First-principles data

crystal	symmetry	case	method	result	observed
Co3Al4	C2/m	-	DFT (PBEsol)	ΔE_f -0.2 eV atom⁻¹	-
AuPSn2O6	Pmm2	-	DFT (PBEsol)	calculated E_g 0.2 eV	-
Pd2Ag	Cmcm, no. 63	at 8 GPa	DFT (PBEsol)	D(E) averaged from about 0.2 eV below to about 0.2 eV above E_F 0.889 states/eV per atom	-
Y2ScInN4	Pmmm, no. 47	-	TPSS	electron effective mass m* 0.20 mₑ	-
YPdIn	F-43m, no. 216	-	PET-MAD-S 1.6 (machine-learned potential)	ΔE_f -0.8 eV atom⁻¹	-
Al4As3P	P-43m, no. 215	-	PBE+D3(BJ)	lowest ω_opt(Γ) (< 0 if imaginary) 96.77 1/cm	-
NbMo3S8	Imm2, no. 44	-2.4% [100] uniaxial strain	DFT-LDA	volume per atom 17 A^3/atom	-
ReMoO6	P4/mmm, no. 123	-	CHGNet 0.3.0 (machine-learned potential)	second-order elastic constant C44 47.42 GPa; ν (Hill average) 0.300; longitudinal sound speed in the polycrystalline material 7.426 km s⁻¹; S-wave velocity of the polycrystalline material 3.970 km s⁻¹; Θ_D (elastic) 547.9 K	-
PbZrO3	P4mm	-	HSE06 hybrid DFT	calculated minimum direct band gap 3.727 eV	-
Al4TeSe2S	-	ultrathin sheet, uniaxial strain ε_yy = +4%, y in-plane and ⊥ shortest lattice vector	DFT (PBEsol)	electron effective mass m* 0.52 mₑ	-
Ge2CO6	C222, no. 21	-	PBEsol+D3	calculated E_g 3.3 eV	-
BaSnS2	P21/c	+1% biaxial strain in the (010) plane	DFT-LDA	length of lattice vector a 6.054 Å; lattice constant b 11.80 Å; c lattice constant 6.206 Å; volumetric mass density 4.838 g/cc; ⟨d_NN⟩ 2.666 Å; shortest S nearest-neighbour distance 2.513 Å	BaSnS2 (monoclinic, P21/c): a = 6.092, b = 12.162, c = 6.246 Å (P21/c setting, powder XRD, on the paper's own axes); unstrained BaSnS2 (monoclinic, P21/c): density 4.6298 g/cm³ (X-ray density)